DFT results

In4AlAs5 in I-4m2; PET-OMat-S+D3(BJ) (machine-learned potential); cell volume per atom 27.3 A^3/atom
Ag; SCC-DFTB (tight binding); cell volume per atom 19.3 A^3/atom [observed: volume 16.87 Å³/atom (diffraction)]
trigonal Cu$_5$Pt in P-3m1; PBEsol; cell volume per atom 12.2 A^3/atom
cubic NiK$_2$F$_6$ in Fm-3m; LDA; cell volume per atom 12.9 A^3/atom
tetragonal RuTiSr$_2$O$_6$ in P4/mmm; PBE; cell volume per atom 12.3 A^3/atom
orthorhombic Ga$_5$P$_2$As$_2$Sb in Imm2; PET-MAD-S 1.6 (machine-learned potential); cell volume per atom 22.8 A^3/atom
monoclinic SnGaAlCd$_3$O$_8$ in Cm; PBE; cell volume per atom 13.1 A^3/atom
NbW3 in Cmmm; PET-OMat-S (machine-learned potential); cell volume per atom 16.6 A^3/atom